DFT results

D019 Ir3Mo, under biaxial strain of -1.5% in the (0001) plane, other dimensions fixed
functional: BLYP
remark: doubtful: the average over energy may be far from the value at the Fermi level itself, and can even change the other way
D(E) averaged from about 0.2 eV below to about 0.2 eV above EF: 0.604 states/eV per atom

Pt7Co2 (P-31m, trigonal)
functional: EAM (force field)
wavenumber of the lowest-lying optical phonon at the Brillouin zone centre (negative if imaginary): 66.82 cm-1

C12H4I4Se2S4 (P-1)
functional: vdW-DF2
average volume per atom: 19.9 Å^3/atom

NbHf3CN3 (Amm2, orthorhombic)
functional: LAK
D(E) averaged from about 0.2 eV below to about 0.2 eV above EF: 0.291 states/eV per atom

rock-salt YN (Fm-3m, cubic)
functional: RS-DDH
theoretical smallest direct gap: 1.302 eV
expt.: smallest direct gap 1.45 eV (powder, optical absorption edge)

InAlCu4S6 (Cm, monoclinic), +1% [001] uniaxial strain
functional: HISS
theoretical energy gap: 0.00 eV

Sn5Al2Ti4Ge (Cm, monoclinic)
functional: AM05
D(E) averaged from about 0.4 eV below to about 0.4 eV above EF: 0.459 states/eV per atom

Ag3Mn3VS8 (R-3m), -0.75% biaxial strain in the (0001) plane
functional: PBEsol
D(E) averaged from about 0.4 eV below to about 0.4 eV above EF: 0.577 states/eV per atom
spin polarisation near the Fermi level: 14.82 %
maximum atom-resolved spin moment: 3.046 μ_B
total energy per atom referenced to zero strain: 0.431 meV per atom
average in-plane stress (tensile positive): -0.451 GPa

InAg2F5 (Cmcm, orthorhombic), (010) plane strained biaxially by +1%
functional: r2SCAN
theoretical smallest direct gap: 1.631 eV

CuCoMnV (Pmmm, orthorhombic)
functional: mBEEF
remark: doubtful
theoretical energy gap: 0.00 eV

GeSnO2I2 (P4mm, tetragonal)
functional: rev-vdW-DF2
formation enthalpy: -1.01 eV per atom

Ca2SrBaAs2O (I4mm, tetragonal)
functional: AK13
direction-averaged optical dielectric constant: 6.286
n∞ (orientational average): 2.507

HfAg2Rb2Se4 (C222, orthorhombic)
functional: PBE0
theoretical smallest direct gap: 3.699 eV
optical transition energy (median): 7.223 eV

WScMg2O6 (C2/m, monoclinic)
functional: r2SCAN
formation enthalpy: -2.82 eV per atom

AlZr2O5 (Cmcm, orthorhombic)
functional: MACE-MPA-0 (machine-learned potential)
average volume per atom: 12.9 Å^3/atom

Sr2ZnO2Cl2 (C2/m)
functional: r²SCAN+rVV10
effective mass of electrons: 0.43 m_0

Sc3O (P6322)
functional: PBEsol
average volume per atom: 17.3 Å^3/atom

Mg2Ge (Pnma), +0.8% biaxial strain in the (001) plane
functional: r2SCAN
a: 7.101 Å
length of lattice vector b: 4.239 Å
lattice parameter c: 8.005 Å
density ρ: 3.342 g cm⁻³
mean nearest-neighbor separation: 2.696 Å
smallest first-neighbour distance of germanium: 2.645 Å
expt.: unstrained Mg2Ge (antifluorite, Fm-3m): density 3.08 g/cm³

LaO2 (Fm-3m, cubic)
functional: HSE06
remark: doubtful: the cell is unstable against strain in DFT
elastic modulus C11: -164.2 GPa
elastic modulus C12: 299.5 GPa
elastic modulus C44: 51.71 GPa

InAu (Pnma, orthorhombic), +3.6% [100] uniaxial strain
functional: PBEsol
average volume per atom: 20.8 Å^3/atom

V7Ru (I4/mmm), -3% uniaxial strain along [001]
functional: r2SCAN
strain averaged over the two transverse directions: 1.011 %

Hf4N3 (R-3m, rhombohedral), (0001) plane strained biaxially by -3%
functional: WC
D(E) averaged from about 0.2 eV below to about 0.2 eV above EF: 0.472 states/eV per atom

Ti3ZrO8 (Cm, monoclinic)
functional: r2SCAN
formation enthalpy: -3.44 eV per atom

SnMgH6 (P312, trigonal)
functional: r2SCAN
elastic modulus C13: 17.67 GPa
elastic modulus C33: 86.06 GPa
elastic modulus C44: 33.04 GPa
Hill-averaged Poisson ratio: 0.193
polycrystalline longitudinal sound velocity: 4.889 km/s
transverse acoustic velocity vT in polycrystalline form: 3.016 km/s